First-principles data

LDA run on Ba-Ir-Cd compound BaIr2Cd [R-3m, No. 166] finished: E_f = -0.02 eV per atom
r2SCAN run on La-Pt-Cu compound LaPtCu2 [R3m, No. 160] finished: crystal density = 9.832 g/cc, average nearest-neighbor distance = 2.620 Å, cell parameter a = 4.266 Å, unit cell dimension c = 14.82 Å, average Pt-site bond length (10 nearest neighbors) = 2.805 Å
r2SCAN+D3(BJ) run on Hf2SnSSe5 [Cm, No. 8], +3% strain along the [010] axis, no transverse cell relaxation finished: energy difference ΔE with respect to the unstrained lattice = 7.876 meV/atom, tension-positive uniaxial stress = 3.206 GPa
PBEsol run on RbMgAsCl6 [P312] finished: volume = 29.4 Å3/atom
PBEsol run on calcium magnesium bismuth arsenide CaMg2BiAs [P3m1, No. 156] finished: volume = 26.1 Å3/atom
MACE-MPA-0 (machine-learned potential) run on Ga2Al3P5 [R3m], at 4 GPa finished: volume = 19.9 Å3/atom
r2SCAN run on indium gallium aluminum nitride In3GaAlN5 [R3m, No. 160], biaxially strained by +3% in the (10-10) plane finished: unit cell dimension c = 42.98 Å, crystal density = 5.993 g/cc, average nearest-neighbor distance = 2.026 Å, minimum first-shell distance around Ga = 1.954 Å, longest Ga bond length in the first coordination shell = 2.070 Å, relative change in the (10-10) interplanar spacing = -2.324 %
r2SCAN run on scandium copper oxide Sc3CuO6 [P-1, No. 2] finished: theoretical lowest direct band-gap energy E_dir = 1.168 eV
r2SCAN run on potassium rubidium silver selenide KRb3Ag4Se4 [I4mm, No. 107], shear strain of +3.6% between the [001] and [110] directions finished: lowest optical-branch frequency at the BZ center (negative for an imaginary mode) = 29.75 cm-1
HSE06 run on Al7As5Sb2 [I-4m2, No. 119] finished: theoretical band-gap energy = 1.68 eV
PBEsol+D3(BJ) run on ordered SrS0.5Se0.5 [P4/mmm, No. 123] finished: theoretical lowest direct band-gap energy E_dir = 2.577 eV
HLE16 run on HfO2 [Pca21] finished: theoretical lowest direct band-gap energy E_dir = 4.603 eV; vs lab value: HfO2 (monoclinic, P21/c): smallest direct gap 5.61 eV (powder, 300 K, diffuse reflectance)
PET-OMat-S (machine-learned potential) run on cesium potassium selenide CsKSe [P4_2/mmc, No. 131], same cell size and shape as CsRbSe (remark: without LO-TO splitting) finished: highest-frequency Γ mode without LO–TO splitting = 106 cm-1
HSE06 run on Ca2Cd2AsS2Cl [Imm2, No. 44] finished: theoretical band-gap energy = 1.30 eV
PBEsol run on Ba-Ca-Zn compound BaCaZn [P4/nmm, No. 129] finished: (ρλ)_ab = 14.96 10⁻¹⁶ Ω m², ρλ product along [001] = 30.02 10⁻¹⁶ Ω m², ν_VRH = 0.224, longitudinal sound velocity vl (polycrystalline) = 3.077 km s⁻¹, shear sound speed (polycrystalline) = 1.835 km s⁻¹, θD^el = 186.7 K
mBEEF run on lead cadmium sulfide Pb2CdS3 [Immm, No. 71] (remark: doubtful) finished: conduction-band effective mass = 0.27 mₑ
PET-OMat-S (machine-learned potential) run on ScAu4Sn [P6/mmm] finished: lowest optical-branch frequency at the BZ center (negative for an imaginary mode) = 18.78 cm-1
r2SCAN run on Ti-Ru compound Ti3Ru [P4/mmm, No. 123] finished: crystal density = 6.439 g/cc, average nearest-neighbor distance = 2.693 Å, cell parameter a = 3.061 Å, unit cell dimension c = 6.736 Å, smallest separation between any ruthenium atom and another atom = 2.641 Å
DD-r2SCANH run on cesium thallium indium bromide CsTl2InBr4 [P2/m, No. 10], same cell size and shape as RbTl2InBr4 finished: theoretical lowest direct band-gap energy E_dir = 3.514 eV
PET-OMat-S (machine-learned potential) run on magnesium thallium fluoride MgTlF3 [Pm-3m, No. 221] finished: volume = 14.2 Å3/atom
MACE-MPA-0 (machine-learned potential) run on Y-Pt-Au compound YPtAu2 [I4/mmm, No. 139] (remark: without LO-TO splitting) finished: highest-frequency Γ mode without LO–TO splitting = 162 cm-1
r2SCAN+rVV10 run on sodium gold fluoride NaAuF2 [P6_3/mmc, No. 194] finished: conduction-band effective mass = 0.65 mₑ
r2SCAN run on ordered Ga0.25Al0.75As [P2/m, No. 10] finished: volume = 18.4 Å3/atom
r2SCAN+SOC run on zirconium carbide Zr2C [P-31m, No. 162] finished: volume = 17.0 Å3/atom
PBEsol run on BaCuBiTe3 [P21/m] finished: cell parameter a = 9.496 Å, lattice constant b = 4.394 Å, unit cell dimension c = 9.571 Å, crystal density = 6.760 g/cc, average nearest-neighbor distance = 2.920 Å, β (conventional cell) = 102.8 °
PET-OMat-S (machine-learned potential) run on Nb-Mo-Co compound Nb3Mo2Co [P4/mmm, No. 123] finished: bulk modulus = 200 GPa
HSE06 run on GaSiSb [P-3m1, No. 164], same cell size and shape as GaGeSb (remark: without LO-TO splitting) finished: highest-frequency Γ mode without LO–TO splitting = 396 cm-1
r2SCAN run on barium calcium oxide Ba2CaO3 [Immm, No. 71] finished: E_f = -2.87 eV per atom
HSE06 run on In4BPSb4 [R3m, No. 160] finished: theoretical band-gap energy = 0.00 eV
r2SCAN run on Lu4SnC2Bi [P-6m2, No. 187], same cell size and shape as Lu4SnC2Sb (remark: without LO-TO splitting) finished: highest-frequency Γ mode without LO–TO splitting = 507 cm-1
HISS run on Sr-Mn-Bi compound SrMn2Bi2 [P-3m1, No. 164], same cell size and shape as CaMn2Bi2 finished: total magnetic moment per atom = 2.00 μ_B/atom
HSE03 run on zirconium platinum sulfide ZrPt3S8 [P-3m1, No. 164] finished: theoretical lowest direct band-gap energy E_dir = 1.444 eV